Computed values

Ag1 Ca1 Cl1 Se1 (R-3m)
functional: DFT-LDA
volume: 22.6 Å³ per atom

rock-salt InTe
functional: r²SCAN
volume: 30.2 Å³ per atom
observed: volume 29.22 Å³/atom (diffraction)

MnGaO3 (P63/mmc)
functional: GGA-PBEsol
volume: 10.3 Å³ per atom

KScSe2 (R-3m)
functional: SevenNet-0+D3(BJ) (machine-learned potential)
volume: 25.5 Å³ per atom

BiSI (C2/m)
functional: r2SCAN+D3(BJ)
volume: 31.6 Å³ per atom
observed: BiSI (Pnma): volume 29.62 Å³/atom (diffraction)

rutile-type ZrO2
functional: r²SCAN
volume: 12.9 Å³ per atom
observed: ZrO2 (P21/c): volume 11.70 Å³/atom (diffraction)

Au1 Cu1 Sc2 Te4 (I-42m)
functional: r2SCAN+SOC
volume: 31.6 Å³ per atom

ordered Mg0.25Zn0.25Cd0.5Te0.75Se0.25 (Cm)
functional: r²SCAN
volume: 31.4 Å³ per atom

Nb2 Sb1 Ti1 (P42/mmc)
functional: r²SCAN
volume: 18.2 Å³ per atom

Ag3 Br4 Cs1 (Pm-3m)
functional: r²SCAN
volume: 30.9 Å³ per atom

In5Sn (C2)
functional: MACE-MPA-0 (machine-learned potential)
volume: 27.4 Å³ per atom

Fe1 Ge3 Ir4 (P4/mmm)
functional: HSEsol
remark: doubtful
volume: 13.8 Å³ per atom

Mg1 O1 (R3m)
functional: HSE
volume: 11.8 Å³ per atom
observed: Mg1 O1 (Fm-3m): volume 9.34 Å³/atom (300 K, diffraction)

Cu1 Ti5 (Cmmm)
functional: r²SCAN
volume: 16.3 Å³ per atom

Mg1 O2 Sr1 (P3121)
functional: r²SCAN
volume: 15.3 Å³ per atom

rock-salt MgTe, +0.5% biaxial strain in the (001) plane
functional: DFT-LDA
volume: 25.1 Å³ per atom
observed: unstrained MgTe (P63mc): volume 32.42 Å³/atom (diffraction)